{"compound": "A15 SnZr3", "space_group": "No. 223", "system": "(110) face", "method": "DFT-r2SCAN", "surface energy [J/m2]": 1.66}
{"compound": "wurtzite zinc oxide", "space_group": "No. 186", "method": "r²SCAN+rVV10", "volume [Å³/atom]": 11.8, "lab value": "volume 11.90 Å³/atom (293 K, diffraction)"}
{"compound": "Y7LaO12", "space_group": "No. 15", "method": "DFT-HSE06", "calculated least direct gap [eV]": 5.64, "density [g/cm³]": 5.20, "energy above competing phases [meV/atom]": 13}
{"compound": "Al2Ru3Sc", "space_group": "No. 65", "method": "DFT-r2SCAN", "density [g/cm³]": 7.78, "energy above competing phases [meV/atom]": 9, "cohesive energy [eV/atom]": 5.67, "states at Fermi level [per eV per atom]": 0.83}
{"compound": "ZrSi2O6", "space_group": "No. 15", "system": "nitrogen replacing oxygen (N_O)", "method": "the study of a defect (r²SCAN, against HSE06's band edges)", "defect's formation energy in mid-gap, under the growth that favours it [eV]": 1.80}
{"compound": "InNb2Sc3B8Sb", "space_group": "No. 156", "method": "DFT-r2SCAN", "density [g/cm³]": 5.81, "energy above competing phases [meV/atom]": 129, "cohesive energy [eV/atom]": 6.09, "states at Fermi level [per eV per atom]": 0.28}
{"compound": "V2PbO7", "space_group": "No. 5", "method": "r²SCAN+U", "volume [Å³/atom]": 15.3}
{"compound": "Be4Zr2H3", "space_group": "No. 191", "method": "DFT-r2SCAN", "magnetic moment [μB/atom]": 0.00}
{"compound": "CaIrO3", "space_group": "Pnma", "method": "DFT-r2SCAN", "shear modulus [GPa]": 72, "Young's modulus [GPa]": 191}
{"compound": "chalcopyrite CdSiAs2", "space_group": "I-42d", "method": "HSE06+D3", "calculated band gap [eV]": 1.69, "lab value": "band gap 1.51 eV (chalcopyrite)"}
{"compound": "Zr4MnBi2", "space_group": "I4/mcm", "method": "DFT-r2SCAN", "volume [Å³/atom]": 23.9}
{"compound": "TmHfN2", "space_group": "P63/mmc", "system": "(10-10) surface", "method": "DFT-r2SCAN", "surface energy [J/m2]": 1.75}
{"compound": "PtRhCo2", "space_group": "No. 10", "method": "DFT-r2SCAN", "largest atomic moment [μB]": 2.21, "magnetisation [T]": 1.22, "size of the spin polarisation at Fermi level [%]": 47, "lead of parallel spins over the best other order [meV per magnetic atom]": 37}
{"compound": "tetragonal SnTiO3", "method": "r²SCAN+rVV10", "bulk modulus [GPa]": 85, "lab value": "SnTiO3 (R-3): bulk modulus 23 GPa (synchrotron powder diffraction in a diamond anvil cell to 19 GPa)"}
{"compound": "Ba8Sr7PdO32", "space_group": "No. 1", "method": "DFT-r2SCAN", "magnetic moment [μB/atom]": 0.00}
{"compound": "LaReBeB3", "space_group": "Cmmm", "method": "DFT-r2SCAN", "bulk modulus [GPa]": 178}